In the lab, GaN (F-43m) shows a highest zone-centre phonon of 552 cm⁻¹. zinc-blende gallium nitride was studied in HSE06+D3 (remark: without LO-TO splitting), where its top zone-centre optical mode equals 568 cm^-1.